Al4As2NP in No. 160 by B3LYP => theoretical band gap 0.86 eV
Pb2OF2 in Cmmm by HSE06@PBE => theoretical band gap 2.27 eV
hafnium orthosilicate in No. 186 by PBE => theoretical band gap 4.80 eV; vs observed: HfSiO4 (amorphous): band gap 6.0 eV
AsGa2P in No. 115 by HSE06 => theoretical band gap 1.72 eV; vs observed: AsGa2P (alloy, F-43m): band gap 2.0 eV (300 K)